ordered Cd0.75Zn0.25Se (space group I-42m, tetragonal) by HSE06 -> atomic volume 27.4 Å³ per atom
HgPbSn2Te4 (space group P2/m, monoclinic) by LDA -> formation energy from the elements -0.23 eV atom⁻¹
PtSO4 (space group I-4) by WC -> calculated band gap E_g 1.57 eV
YHf2TaO8 (space group I-4m2, tetragonal), same cell size and shape as YGe2TaO8 by HSE06 -> calculated lowest direct bandgap 5.069 eV
1T-NbSe2, +5.4% shear deformation between [11-20] and [0001] by rVV10 (remark: without LO-TO splitting) -> maximum zone-center phonon frequency (no LO-TO splitting) 289 1/cm
Zr6PtIn (space group Pm-3, cubic) by HSE12 -> lowest zone-center optical phonon frequency (negative if imaginary) 86.15 1/cm
MgPbCdO2ICl (space group Cm, monoclinic) by r2SCAN+rVV10 -> formation energy from the elements -1.62 eV atom⁻¹
KLi2F3 (space group Immm, orthorhombic), under biaxial strain of +0.8% in the (010) plane by HSE06 (remark: without LO-TO splitting) -> maximum zone-center phonon frequency (no LO-TO splitting) 459 1/cm
6H-Ba3SrTa2O9 by r2SCAN+rVV10 -> atomic volume 16.3 Å³ per atom; vs experimental value: volume 16.35 Å³/atom (diffraction)
LiLa2TaS4O2 (space group P1) by r2SCAN -> lowest zone-center optical phonon frequency (negative if imaginary) 84.47 1/cm, average electronic part of the relative permittivity 6.117, mean long-wavelength refractive index 2.473
CdCl2 (space group P3m1, trigonal) by optB86b-vdW -> calculated band gap E_g 3.51 eV; vs experimental value: CdCl2 (phase not stated): band gap 6.7 eV (35 K, approximate, onset of interband transition above exciton peak, reflectance)
BaAuSn (space group P6_3/mmc, hexagonal), under biaxial strain of -0.75% in the (11-20) plane by HSEsol -> lowest zone-center optical phonon frequency (negative if imaginary) 37.53 1/cm
YMoN3 (space group Ama2) by PET-MAD-S 1.6 (machine-learned potential) -> bulk elastic modulus 138 GPa
Rb2K2Au4SeS3 (space group Imm2, orthorhombic) by HSE06 (remark: doubtful: it includes the strain energy of another functional's geometry) -> mixing energy relative to RbKAu2S2 and RbKAu2Se2 in the Amm2 structure 2.946 meV per atom
SnGeSeTe (space group R3m, rhombohedral) by WC -> m_h* (harmonic average over directions) 0.210 m_e
GaAl4N2P3 (space group I-4m2, tetragonal) by PBEsol -> atomic volume 15.7 Å³ per atom
ordered Zr0.75Ti0.25O2 (space group P-43m, cubic) by rigid-ion Morse (force field) -> atomic volume 11.1 Å³ per atom
Cs5H3F2 (space group C2/m, monoclinic), under biaxial strain of +2.4% in the (001) plane by r2SCAN -> longest Cs–neighbour distance in the first coordination sphere 3.202 Å, out-of-plane strain normal to (001) -1.638 %
Ti3CuAl2 (space group P2/m, monoclinic) by r2SCAN -> density of states N(E) averaged over approximately E_F ± 0.2 eV 0.969 states/eV per atom, Drude plasma energy ħω_p averaged over directions 3.874 eV, ρ_0λ averaged over transport directions 10.35 10⁻¹⁶ Ω m²
BaNiZnF6 (space group P312, trigonal) by HSE06 -> density ρ 4.468 g/cm3, average nearest-neighbor distance 2.086 Å, lattice constant a 5.378 Å, cell parameter along the c axis 5.569 Å, Ni-site bond length averaged over the 6 nearest neighbours 2.016 Å
Ag3VTe4 (space group P-43m, cubic) by LDA -> m_h* (harmonic average over directions) 0.387 m_e
SrMoF6 (space group R-3, rhombohedral) by PET-OMat-S (machine-learned potential) -> shear modulus (VRH average) 17.54 GPa, Young's modulus E in the Hill approximation 46.78 GPa, elastic stiffness constant C11 71.39 GPa, elastic stiffness constant C12 25.48 GPa, elastic stiffness constant C13 43.15 GPa, elastic stiffness constant C33 54.62 GPa
Sb2S2Se (space group R-3m, rhombohedral), under an applied pressure of 1.5 GPa by rVV10 -> atomic volume 25.3 Å³ per atom
Ba3Rh6Zn2Cd (space group C2/m, monoclinic) by PET-OMat-S (machine-learned potential) -> formation energy from the elements -0.22 eV atom⁻¹